Calculated properties

GGA-PBEsol gives V2CO (R-3m) (-1% biaxial strain in the (0001) plane) an atomic volume of 9 Å³ per atom.

GGA-PBE gives 3C-SiC (F-43m) a total energy with respect to the Imm2 structure of -600.2 meV atom⁻¹.

MACE-MPA-0 (machine-learned potential) gives Bi₂O₂Te (R3m) (remark: doubtful: it includes the strain energy of another functional's geometry) a ΔEf of -0.8 eV/atom.

r²SCAN gives AlTaO₄ (C2/m) (-2.25% uniaxial strain along [010]) an atomic volume of 12 Å³ per atom. Measurements on unstrained AlTaO4 (C2/m) find a volume of 11.73 Å³/atom (diffraction).

PBE+D3(BJ) predicts that BiSbSeTe2 (P2/m) has a density ρ of 7.177 g/cm^3, an average nearest-neighbour interatomic distance of 3.007 Å, a unit-cell parameter a of 7.363 Å, a cell length b of 4.242 Å, a c-axis length of 10.15 Å and a ∠(a, c) of the conventional cell of 104.0 deg.

GGA-PBEsol gives Ca2Zr2Se3Te3 (Amm2) a ΔEf of -1.1 eV/atom.

GGA-PBE predicts that Fe₂CoPd (Amm2) (on the lattice of Fe2CoNi) has an average nearest-neighbour interatomic distance of 2.431 Å and an avg. NN distance at the Pd site (12 neighbors) of 2.555 Å.

WC predicts that CrW₂NbC₄ (Pmm2) has a calculated electronic band gap of 0.0 eV.

PET-MAD-S 1.6 (machine-learned potential) gives GeSi₇ (Pm) (-2.4% uniaxial strain along [001]) an atomic volume of 20 Å³ per atom.

GGA-PBEsol gives SnSi₂O₆ (C2) (+1.6% biaxial strain in the (001) plane) an electron effective mass of 0.58 m_e.

PET-OMat-S (machine-learned potential) predicts that InGaAs2 (P3m1) (-1.5% biaxial strain in the (0001) plane, other dimensions held) has an elastic strain energy of 4.940 meV atom⁻¹ and a mean in-plane stress (negative in compression) of -2.083 GPa.

PBE+D3(BJ) gives Bi₄S₃Te₃ (C2/m) an atomic volume of 30 Å³ per atom.